{"compound": "monoclinic lithium metaborate", "measured": "formation enthalpy = -1032.2 kJ/mol, or -2.6745 eV/atom (298.15 K)", "method": "r2SCAN meta-GGA", "E_form [eV/atom]": -2.6}
{"compound": "chalcopyrite silver aluminum diselenide", "system": "-1.5% (110) biaxial strain", "method": "GGA-PBE", "softest optical mode frequency at q = 0 (negative if unstable) [cm-1]": 24.23}
{"compound": "wurtzite cadmium selenide", "space_group": "P6₃mc", "measured": "volume = 28.05 Å³/atom (diffraction)", "method": "rSCAN", "V/N [Å³/atom]": 29}
{"compound": "tetragonal ordered Ta₀.₅Nb₀.₅ZrO₄", "space_group": "P4̄m2", "method": "MACE-MPA-0 (machine-learned potential)", "remark": "without LO-TO splitting", "ω_max(Γ) [cm-1]": 582}
{"compound": "VTaNbC3", "space_group": "I4mm", "method": "SevenNet-l3i5 (machine-learned potential)", "E_form [eV/atom]": -0.5}
{"compound": "SnCdO₂", "system": "two-dimensional structure", "method": "GGA-PBE", "mean NN distance [Å]": 2.232, "separation of the outermost nuclei along the surface normal [Å]": 1.741, "cell parameter a [Å]": 4.163, "mean bond length between the Cd site and its 4 nearest neighbours [Å]": 2.204}
{"compound": "L12 AlPt₃", "method": "GGA-PBE", "density of states N(E) averaged over approximately EF ± 0.2 eV [states/eV per atom]": 0.699, "avg. Fermi velocity vF [10⁵ m/s]": 3.748}
{"compound": "cubic Fe₃Mn", "space_group": "Pm3̄m", "system": "+1% (001) biaxial strain", "method": "GGA-PBEsol", "remark": "doubtful", "volumetric mass density [g/cc]": 9.193, "mean NN distance [Å]": 2.414, "smallest first-neighbour distance of manganese [Å]": 2.414, "longest Mn bond length in the first coordination shell [Å]": 2.439, "strain along the (001) plane normal [%]": -1.160}
{"compound": "orthorhombic ordered Sc₂Hf₀.₅Zr₀.₅O₅", "space_group": "Amm2", "system": "(001) biaxial strain, ε∥ = -1.5%, ε⊥ = 0", "method": "GGA-PBEsol", "mean NN distance [Å]": 2.018, "smallest first-neighbour distance of scandium [Å]": 1.998, "longest Sc bond length in the first coordination shell [Å]": 2.248}
{"compound": "PbGeBi2", "space_group": "R3m", "method": "DFT-LDA", "V/N [Å³/atom]": 29}
{"compound": "orthorhombic ordered Ge₀.₁₂₅Si₀.₈₇₅", "space_group": "Pmm2", "method": "GFN1-xTB (tight binding)", "softest optical mode frequency at q = 0 (negative if unstable) [cm-1]": 92.27}
{"compound": "tetragonal Al₆Cu₂Co", "space_group": "I4/mmm", "system": "P = 3 GPa", "method": "GGA-PBE", "density of states N(E) averaged over approximately EF ± 0.2 eV [states/eV per atom]": 0.403}
{"compound": "zinc-blende gallium(III) arsenide", "measured": "Poisson's ratio = 0.24, Vickers hardness = 7.5 GPa (sphalerite, 50 g load), longitudinal speed of sound = 5.24 km/s, transverse speed of sound = 3.35 km/s (single crystal, 300 K, piezoelectrically active shear mode), Debye temperature = 344 K (zincblende, 300 K)", "method": "AM05", "Poisson's ratio (Voigt–Reuss–Hill average)": 0.234, "Vickers hardness (empirical model) [GPa]": 6.618, "polycrystalline longitudinal sound velocity [km s⁻¹]": 4.888, "isotropic aggregate VS [km s⁻¹]": 2.882, "Debye temperature derived from elastic moduli [K]": 335.5}
{"compound": "monoclinic ordered CdS₀.₂₅Se₀.₂₅Te₀.₅", "space_group": "Pm", "system": "ε_[010] = -0.5%, uniaxial", "method": "Stillinger-Weber (force field)", "E_strain [meV atom⁻¹]": 0.157, "axial stress under uniaxial loading (tensile positive) [GPa]": -0.320}
{"compound": "hexagonal diamond Si", "space_group": "P63/mmc", "system": "+0.5% biaxial strain in the (10-10) plane", "measured": "unstrained Si (4-layer polytype, P63/mmc): highest zone-centre phonon = 516 cm⁻¹ (powder, Raman at room temperature)", "method": "SCC-DFTB (tight binding)", "remark": "without LO-TO splitting", "ω_max(Γ) [cm-1]": 507}
{"compound": "cubic ordered Si₀.₁₂₅Ge₀.₈₇₅", "space_group": "P4̄3m", "system": "+1.6% (111) biaxial strain", "method": "GFN1-xTB (tight binding)", "softest optical mode frequency at q = 0 (negative if unstable) [cm-1]": 64.38}
{"compound": "rhombohedral ordered InGa₀.₅Al₀.₅O₃", "space_group": "R3", "system": "+0.75% (112̄0) biaxial strain", "method": "SevenNet-l3i5 (machine-learned potential)", "V/N [Å³/atom]": 11}
{"compound": "rhombohedral bismuth(III) telluride", "space_group": "R3̄m", "system": "+0.5% (0001) biaxial strain", "measured": "unstrained Bi2Te3 (R-3m): volume = 33.95 Å³/atom (diffraction)", "method": "GFN1-xTB (tight binding)", "V/N [Å³/atom]": 30}
{"compound": "monoclinic SnGeSi", "space_group": "C2/m", "method": "GGA-PBEsol", "cell parameter a [Å]": 13.79, "b [Å]": 4.118, "c lattice constant [Å]": 5.892, "volumetric mass density [g/cc]": 4.809, "mean NN distance [Å]": 2.463, "β (conventional cell) [deg]": 115.1}
{"compound": "rhombohedral ordered Cd₀.₅Zn₀.₅Se₀.₅Te₀.₅", "space_group": "R3m", "system": "-1.2% (101̄0) biaxial strain", "method": "Stillinger-Weber (force field)", "remark": "without LO-TO splitting", "ω_max(Γ) [cm-1]": 305}
{"compound": "tetragonal ZrWS₄", "space_group": "I4̄", "method": "GGA-PBE", "V/N [Å³/atom]": 27}
{"compound": "orthorhombic Mo₆W", "space_group": "Fmmm", "method": "PET-OMat-S (machine-learned potential)", "V/N [Å³/atom]": 16}
{"compound": "ordered BiSbSe₀.₅Te₂.₅", "system": "two-dimensional structure", "method": "GGA-PBEsol", "cell parameter a [Å]": 4.241, "b [Å]": 7.356, "mean NN distance [Å]": 3.000, "separation of the outermost nuclei along the surface normal [Å]": 7.460, "smallest first-neighbour distance of selenium [Å]": 3.032, "longest Se bond length in the first coordination shell [Å]": 3.096}
{"compound": "rhombohedral LuAP", "space_group": "R3m", "method": "GGA-PBEsol", "arithmetic mean of the Voigt and Reuss shear moduli [GPa]": 85.49, "VRH Young's modulus [GPa]": 223.2, "elastic stiffness coefficient c11 [GPa]": 275.5, "elastic stiffness coefficient c12 [GPa]": 127.8, "elastic stiffness coefficient c13 [GPa]": 154.7}
{"compound": "wurtzite gallium(III) phosphide", "space_group": "P6₃mc", "measured": "GaP (F-43m): Poisson's ratio = 0.31 (single crystal), Knoop hardness = 9.45 GPa (25 g load, varies by ±1550 MPa with indenter orientation), longitudinal speed of sound = 6.32 km/s (298 K), transverse speed of sound = 3.75 km/s", "method": "GGA-PBEsol", "elastic stiffness coefficient c33 [GPa]": 189.4, "elastic stiffness coefficient c44 [GPa]": 42.61, "Poisson's ratio (Voigt–Reuss–Hill average)": 0.243, "Vickers hardness (empirical model) [GPa]": 7.943, "polycrystalline longitudinal sound velocity [km s⁻¹]": 6.096, "isotropic aggregate VS [km s⁻¹]": 3.553}
{"compound": "trigonal InYN₂", "space_group": "P3m1", "method": "r2SCAN meta-GGA", "remark": "doubtful", "hole eff. mass (directional harmonic avg.) [m0]": 1.652}
{"compound": "hexagonal TiIn₂MnO₆", "space_group": "P6̄m2", "method": "PET-OMat-S (machine-learned potential)", "softest optical mode frequency at q = 0 (negative if unstable) [cm-1]": 69.63}
{"compound": "tetragonal AgNaO", "space_group": "I4/mmm", "system": "ε_[001] = +1%, uniaxial", "method": "GGA-PBE", "E_strain [meV atom⁻¹]": 0.266, "axial stress under uniaxial loading (tensile positive) [GPa]": 0.588}
{"compound": "trigonal VTaS₂Se₂", "space_group": "P3m1", "system": "lattice parameters set to TaReS₂Se₂ values", "method": "PBE+D3(BJ)", "density of states N(E) averaged over approximately EF ± 0.2 eV [states/eV per atom]": 0.604, "spin polarisation in the vicinity of the Fermi level [%]": -20.39, "largest local spin magnetic moment μ_spin [Bohr magnetons]": 0.807}
{"compound": "orthorhombic ordered PbTi₀.₅Hf₀.₅O₃", "space_group": "Pmm2", "system": "-3% (001) biaxial strain", "method": "optB88-vdW", "remark": "doubtful", "electron band mass [m0]": 1.14}
{"compound": "MnCoNi2B2", "space_group": "Fmm2", "method": "GGA-PBEsol", "cell parameter a [Å]": 4.127, "b [Å]": 7.165, "c lattice constant [Å]": 6.944, "volumetric mass density [g/cc]": 8.181, "mean NN distance [Å]": 2.104}
{"compound": "zinc-blende Si₀.₅Ge₀.₅", "method": "SCAN", "V/N [Å³/atom]": 21}